{"compound": "tetragonal Sr₈Fe₈O₂₃", "method": "r²SCAN+U", "volume per atom [A^3/atom]": 11.8, "experimental value": "volume 11.79 Å³/atom (diffraction)"}
{"compound": "orthorhombic Gd₃CO₂", "space_group": "No. 71", "method": "r²SCAN", "volume per atom [A^3/atom]": 15.4}
{"compound": "monoclinic PbCo₂Cl₆", "space_group": "No. 12", "method": "r²SCAN+U+rVV10", "volume per atom [A^3/atom]": 27.5}
{"compound": "tetragonal Sc₅Co₄Ga", "space_group": "No. 123", "method": "r²SCAN", "volume per atom [A^3/atom]": 16.2}
{"compound": "tetragonal TiCu₂Zn₃", "space_group": "No. 123", "method": "r²SCAN", "volume per atom [A^3/atom]": 13.4}
{"compound": "NaLiAg2Cl6", "space_group": "C2/c", "method": "r²SCAN+rVV10", "volume per atom [A^3/atom]": 23.8}
{"compound": "cubic Zr₃Cu₃O", "space_group": "No. 227", "method": "r²SCAN", "volume per atom [A^3/atom]": 14.8}
{"compound": "monoclinic CaRhSi₄", "space_group": "No. 12", "method": "r²SCAN", "volume per atom [A^3/atom]": 17.8}
{"compound": "orthorhombic LaCu₂Al₁₀", "space_group": "No. 69", "method": "r²SCAN", "volume per atom [A^3/atom]": 16.8}
{"compound": "tetragonal UPd₂Si₂", "space_group": "No. 139", "method": "r²SCAN", "volume per atom [A^3/atom]": 17.2, "experimental value": "volume 17.67 Å³/atom (diffraction)"}
{"compound": "rhombohedral Ba₃YAl₈", "space_group": "No. 160", "method": "r²SCAN", "volume per atom [A^3/atom]": 24.1}
{"compound": "orthorhombic CoNi₅Ga₆", "space_group": "No. 71", "method": "r²SCAN", "volume per atom [A^3/atom]": 11.9}
{"compound": "tetragonal Ba₂Au₃AlGe₄", "space_group": "No. 115", "method": "r²SCAN", "volume per atom [A^3/atom]": 22.6}
{"compound": "triclinic YbS₂", "space_group": "No. 2", "method": "r²SCAN", "volume per atom [A^3/atom]": 21.2, "experimental value": "YbS2 (P4/nmm): volume 19.06 Å³/atom (diffraction)"}
{"compound": "monoclinic Cu₂NiF₈", "space_group": "No. 14", "method": "r²SCAN+U", "volume per atom [A^3/atom]": 11.7}
{"compound": "monoclinic Be₂CoF₆", "space_group": "No. 15", "method": "r²SCAN+U", "volume per atom [A^3/atom]": 11.2}
{"compound": "Np2CmO6", "space_group": "P-3m1", "method": "r²SCAN", "volume per atom [A^3/atom]": 13.3}
{"compound": "rhombohedral FrPuF₆", "space_group": "No. 148", "method": "r²SCAN", "volume per atom [A^3/atom]": 20.1}
{"compound": "monoclinic Ba₃Pd₂Zn₄", "space_group": "No. 12", "method": "r²SCAN", "volume per atom [A^3/atom]": 26.5}
{"compound": "cubic NaGaCr₄S₈", "space_group": "No. 216", "method": "r²SCAN", "volume per atom [A^3/atom]": 18.9}
{"compound": "triclinic Na₃MgMn₂O₆", "space_group": "No. 1", "method": "r²SCAN+U", "volume per atom [A^3/atom]": 10.3}
{"compound": "In2GaBi2", "space_group": "Ibam", "method": "r²SCAN+rVV10", "volume per atom [A^3/atom]": 26.3}
{"compound": "tetragonal FeCu₈", "space_group": "No. 139", "method": "r²SCAN", "volume per atom [A^3/atom]": 11.6}
{"compound": "monoclinic Ba₄Bi₆Se₁₃", "space_group": "No. 11", "method": "r²SCAN+rVV10", "volume per atom [A^3/atom]": 30.8}